HfMo₄ [R-3m] was studied in PET-OMat-S (machine-learned potential) (remark: without LO-TO splitting), where its top zone-centre optical mode equals 230 cm-1.
Within r2SCAN+SOC, Ti₅Mo₃ [Pmm2] is found to have an atomic volume of 16.4 Å³/atom.
Rb₂ZrCl₄Br₂ [I4/m] was studied in DFT (LDA), where its calculated bandgap equals 3.00 eV. Experiment gives Rb2ZrCl4Br2 (alloy, Fm-3m) an optical gap of 3.78 eV (optical band gap).
Within AM05, RbSrRhF₆ [P312] (remark: doubtful) is found to have a conduction-band effective mass of 4.40 m_e.